Calculated properties

formula & space group & experimental value & theory & remark & volume per atom [Å³ per atom] \\
\hline
monoclinic ZnSiO3 & No. 12 & ZnSiO3 (C2/c): volume 11.05 Å³/atom (diffraction) & rigid-ion Morse (force field) & doubtful: it relaxed to a cell whose proportions differ from the given one's by over 8% & 10.8 \\
Cd3ZnTe2Se2 & Cmm2 & - & LDA & - & 28.6 \\
monoclinic ordered Ti0.5Zr0.5O2 & No. 14 & - & LDA & - & 11.2 \\
ilmenite CdSnO3 & R-3 & - & MACE-MPA-0 (machine-learned potential) & - & 13.5 \\
Ni & Fm-3m & volume 10.94 Å³/atom (293 K, diffraction) & MEAM (force field) & - & 10.9 \\
tetragonal YInN2 & No. 123 & - & PBEsol & - & 13.5 \\
hexagonal Ca4As2Se & No. 187 & - & PBEsol & - & 30.2 \\
monoclinic SnPbSi2O8 & No. 6 & - & r2SCAN & - & 10.3 \\
zinc blende Si0.5Sn0.5 & - & - & PET-OMat-S (machine-learned potential) & - & 28.0 \\
rock-salt PbSe & Fm-3m & volume 28.45 Å³/atom (120 K, diffraction) & PBE & - & 29.9 \\
rhombohedral ScAlZnO4 & No. 160 & - & PBE & - & 11.1 \\
orthorhombic HfSnS4 & No. 74 & - & PET-MAD-S 1.6 (machine-learned potential) & - & 23.5 \\
orthorhombic TaW & No. 65 & - & r2SCAN & - & 16.8 \\
cubic LiCuTi4S8 & No. 216 & - & PBE & - & 18.3 \\
tetragonal ordered Sn0.75Ge0.25S2 & No. 121 & - & r²SCAN+D3(BJ)-ATM & - & 25.2 \\
tetragonal MgY2Ge2 & No. 127 & - & PBEsol & - & 21.7 \\
monoclinic ordered SnS0.5Te0.5 & No. 8 & - & PET-OMat-S (machine-learned potential) & - & 29.1 \\
orthorhombic CrVO4 & No. 63 & volume 11.38 Å³/atom (diffraction) & PBE & - & 11.9 \\
trigonal MnFeCo & No. 156 & - & PBEsol & - & 10.1 \\
hexagonal close-packed Ge & - & Ge (Fd-3m): volume 22.63 Å³/atom (298 K, diffraction) & r2SCAN & - & 18.6 \\
orthorhombic ZrTiN & No. 65 & - & PET-MAD-S 1.6 (machine-learned potential) & - & 14.2 \\
tetragonal WSi2 & No. 139 & volume 13.48 Å³/atom (diffraction) & PBEsol & - & 13.4 \\
In3GaSb4 & P-43m & - & PET-MAD-S 1.6 (machine-learned potential) & - & 33.4 \\
trigonal S & No. 152 & S (Fddd): volume 25.32 Å³/atom (diffraction) & PBE+D3(BJ) & - & 23.3 \\